Measurements on Ce3Pd3Bi4 (I-43d) find a = 10.058 Å (cubic Y3Sb4Au3 type, XRD). RPBE predicts that Ce3Pd3Bi4 [I-43d, #220] has a lattice constant a of 10.165 Å.

r2SCAN+D4 predicts that pyrite-type NiS2 [Pa-3] has an elastic constant C33 of 199 GPa, an elastic constant C44 of 70.8 GPa and an elastic constant C66 of 70.8 GPa.

r2SCAN+D4 gives Pt2Al3 [P-3m1, #164] a volume of 15.8 Å³/atom.

As measured, AlTi4N3 (P63/mmc) has a = 2.988 Å (hexagonal). PBE gives AlTi4N3 [P63/mmc] a lattice constant a of 2.993 Å and a lattice constant c of 23.470 Å.

In the lab, Ba2YCu3O7 (Pmmm) shows a bulk modulus of 103 GPa (oxygen-deficient O7-δ, high-pressure X-ray diffraction). r2SCAN+rVV10, Reuss's bound, as under hydrostatic pressure predicts that orthorhombic yttrium barium copper oxide has a bulk modulus of 129 GPa.

RPBE predicts that LiSn2As2 [R-3m] has a longitudinal speed of sound of 2.98 km/s, a transverse speed of sound of 1.48 km/s and a Debye temperature of 153 K.

Experiment gives CoCO3 (R-3c) a formation enthalpy of -170 kcal/mol (298 K). r2SCAN+rVV10 predicts that calcite-type cobalt carbonate has a formation energy of -1.43 eV/atom.

As measured, GeS (Pnma) has a refractive index of 3.267 (at 589 nm). HSE06 predicts that orthorhombic germanium monosulfide [Pnma, #62] (geometry optimized at the r²SCAN+rVV10 level) (remark: on the structure from r²SCAN+rVV10, of the electrons alone, at long wavelengths) has a refractive index of 3.19 and a birefringence of 0.137.